At the GGA-PBEsol level, ordered TaAs0.5P0.5 [No. 26] shows a density of states within about 0.2 eV of the Fermi level of 0.316 states/eV per atom, a shear modulus (Hill average) of 101.6 GPa, a Young's modulus (Hill average) of 255.8 GPa, a Poisson's ratio (Hill average) of 0.259, a longitudinal speed of sound in a polycrystal of 5.154 km/s and a transverse speed of sound in a polycrystal of 2.939 km/s.

According to r²SCAN, CuInAl3GaSe8 [No. 160] has a lowest optical phonon at the zone centre (negative if imaginary) of 71.02 cm⁻¹.

At the MS1 level, BiSb3O8 [No. 5] (+3% biaxial strain in the (001) plane, other dimensions held) shows an energy relative to the unstrained cell of 17.93 meV/atom and a mean in-plane stress, positive in tension of 7.090 GPa.

At the SCAN+rVV10 level, ScZr2Ge6 [No. 191] (remark: doubtful: it includes the strain energy of another functional's geometry) shows a formation energy of -0.28 eV per atom.

According to r²SCAN, CuCd2AlSe4 [No. 121] has a formation energy of -0.74 eV per atom.

According to r²SCAN, Ca2RhGaN [P4/mmm] has a density of states within about 0.2 eV of the Fermi level of 0.505 states/eV per atom.

According to PET-OMAD-S (machine-learned potential), ordered Sr0.5Ca0.5CdSn [No. 156] has a volume of 26.7 Å³ per atom.

At the MS2 level, W4CuGa [I422] (remark: doubtful: it includes the strain energy of another functional's geometry) shows a formation energy of 0.27 eV per atom.

According to HSE12s, Ni2PdIn [No. 123] (remark: doubtful) has a volume of 15.2 Å³ per atom.

At the GGA-PBEsol level, Sb2GaN2As [No. 156] shows a shear modulus (Hill average) of 26.45 GPa, a Young's modulus (Hill average) of 71.48 GPa, an elastic constant C11 of 130.8 GPa, an elastic constant C12 of 106.3 GPa and an elastic constant C13 of 34.78 GPa.

According to SevenNet-l3i5 (machine-learned potential), Hf2Zr2C [No. 164] has a formation energy of -0.42 eV per atom.

According to LDA+SOC, MgCeSn [No. 139] (+1% biaxial strain in the (100) plane) has a magnetic moment of 0.27 μB per atom.

According to GGA-PBEsol, ordered NaGa0.5Al0.5O2 [No. 82] has a bulk modulus of 76 GPa.

At the r2SCAN+D4 level, ZnAlBO4 [No. 82] (+1.6% biaxial strain in the (001) plane, other dimensions held) shows an energy relative to the unstrained cell of 5.654 meV/atom and a mean in-plane stress, positive in tension of 5.551 GPa.

In experiments on unstrained MgAl2O4 (Fd-3m), the volume is 9.42 Å³/atom (diffraction). At the MS-B86bl level, magnesium aluminum oxide spinel [No. 227] (-2.4% biaxial strain in the (111) plane) shows a volume of 9.3 Å³ per atom.

At the PET-OMAD-S (machine-learned potential) level, Hf2Ta3VC6 [No. 156] shows a lowest optical phonon at the zone centre (negative if imaginary) of 75.44 cm⁻¹.